The (110) facet of zircon (ZrSiO4) (4.6 Å thick film) was studied in HSE06@PBE, where its computed band gap E_g equals 6.02 eV. As measured, bulk ZrSiO4 (I41/amd) has a band gap of 7.1 eV (estimate from synchrotron-excited luminescence spectra).
The (101) surface of tetragonal TlInSe2 (I4/mcm) (10.4 Å film) was studied in PBEsol, where its computed band gap E_g equals 1.16 eV. In experiments on bulk TlInSe2 (I4/mcm), the band gap is 1.1 eV.
The (110) surface of CsRb3 (Fm-3m) (4.0 Å film) was studied in r2SCAN, where its computed band gap E_g equals 0.00 eV.
Within PBEsol, Cs (0001) (P63/mmc, no. 194) (17.6 Å thick film) is found to have a computed band gap E_g of 0.00 eV. When bulk Cs (phase not stated) is measured, the band gap is 0 eV (metallic, no gap).
A sheet of Sn4TeSSe2 was studied in PBE, where its computed band gap E_g equals 0.43 eV.
An isolated sheet of B4N3P (R-3m, no. 166) (2-layer stack) was studied in r2SCAN, where its computed band gap E_g equals 3.30 eV.
Within HSE06@PBE, anatase HfO2 (110) (4.2 Å thick film) is found to have a computed band gap E_g of 4.50 eV. Measurements on bulk HfO2 (phase not stated) find a band gap of 5.93 eV.
SnPtS2Se2 (P2/m, no. 10) was studied in LDA (VWN), where its computed band gap E_g equals 0.65 eV.
Within PBE, Ga2AlP2As (11-20) (P3m1, no. 156) (7.9 Å thick film) is found to have a computed band gap E_g of 1.24 eV.
tetragonal AgGaS2 (110) (8.2 Å thick film) was studied in PBE, where its computed band gap E_g equals 1.65 eV. In experiments on bulk AgGaS2 (chalcopyrite, I-42d), the band gap is 2.68 eV.
Within PBE, Zr2NbC2N (P-3m1) is found to have a computed band gap E_g of 0.00 eV.
A sheet of LaCI (C2/m) (1 layer) was studied in PBE+D3(BJ), where its computed band gap E_g equals 0.00 eV. In experiments on bulk LaCI (C2/m), the band gap is 0 eV (a metal, no gap).